First-principles data

Crystal; Space group; System; experiment; Theory; Remark; Result
TaZrCa2O6; #123; -; -; PBEsol; -; energy of formation -3.0 eV/atom
wurtzite InAs; P63mc; -; InAs (P63mc): highest zone-centre phonon 217.2 cm⁻¹ (nanostructure, 78 K, Raman scattering); PBEsol; without LO-TO splitting; top optical phonon 213 cm-1
MnCrP2; #164; -; -; PBE; -; "lattice constant a 3.146 Å; lattice constant c 5.791 Å; density 5.652 g/cm³; mean distance to the nearest neighbour 2.315 Å"
SrGeO3; #155; at 10 GPa; -; PBE; -; lowest optical phonon at the zone centre (negative if imaginary) -50.54 cm⁻¹
MgSiAs2; #33; -; -; PBE; without LO-TO splitting; top optical phonon 388 cm-1
L10 NiFe; P4/mmm; -; NiFe (alloy, Fm-3m): saturation moment per atom 1.64 μB (magnetic induction); AM05; -; net moment 1.6 μB/atom
GeBi4Te7; #164; -; band gap 0.21 eV (electrical resistivity); PBE0@PBE; -; computed smallest direct gap 1.135 eV
Ca3Sr; Pm-3m; -; -; optB88-vdW; -; energy of formation 0.0 eV/atom
zinc blende InP; -; -; band gap 1.42 eV (Varshni fit to 0 K); AM05; -; computed band gap 0.7 eV
ScGe2TaO6; #123; -; -; PBE; -; mean electron mass 0.25 m_e
Na2SnMoO6; R-3; -; -; PBEsol; -; energy of formation -1.9 eV/atom
W2SSe3; #12; +3% shear strain between [010] and [100]; -; PET-OMat-S+D3(BJ) (machine-learned potential); -; "energy relative to the unstrained cell 0.916 meV/atom; shear stress 0.491 GPa"
H4MgZnO4; C2/m; +1.5% uniaxial strain along [010], other dimensions held; -; PBE+D3(BJ); -; lowest optical phonon at the zone centre (negative if imaginary) 141.5 cm⁻¹
Al2GaSb2As; #44; +1.5% biaxial strain in the (001) plane, other dimensions held; -; PW91; -; computed band gap 0.3 eV
SnO2; -; nanosheet, -1% uniaxial strain in its plane, at right angles to a shortest lattice vector; -; PBEsol; -; mean electron mass 0.36 m_e
Ca3BN3; #123; +2.25% uniaxial strain along [100]; -; PBEsol; -; "energy relative to the unstrained cell 3.269 meV/atom; uniaxial stress, positive in tension 3.334 GPa"
LiTaO3; R-3c; -; LiTaO3 (hexagonal, R3c): formation enthalpy -1419.2 kJ/mol (298 K); PBE; doubtful: it includes the strain energy of another functional's geometry; energy of formation -2.8 eV/atom
Sr2HfZrO6; P4/mmm; -; -; MACE-MPA-0+D3(BJ) (machine-learned potential); -; energy of formation -3.5 eV/atom
AlScB2N4; #6; -3% uniaxial strain along [001]; -; SevenNet-0 (machine-learned potential); -; "energy relative to the unstrained cell 6.865 meV/atom; uniaxial stress, positive in tension -8.326 GPa"
GaSBr; #59; on the lattice of CrSBr; -; vdW-DF-cx; -; computed smallest direct gap 1.066 eV
C15 Ir2Y; #227; -; -; MACE-MPA-0 (machine-learned potential); without LO-TO splitting; top optical phonon 219 cm-1
C15 BiAu2; -; -; density 15.891 g/cm³ (maldonite, X-ray density), a = 7.958 Å; PBE; -; "density 15.21 g/cm³; mean distance to the nearest neighbour 3.019 Å; lattice constant a 8.075 Å; mean distance from the Bi site to its 16 nearest neighbours 3.385 Å"
Zn2LiNa3S4; #44; -; -; r2SCAN; -; mean electron mass 0.26 m_e
MnNiAsBr; P3m1; at 4 GPa; -; SevenNet-l3i5 (machine-learned potential); doubtful: it relaxed to a cell whose proportions differ from the given one's by over 8%; volume 17 Å³/atom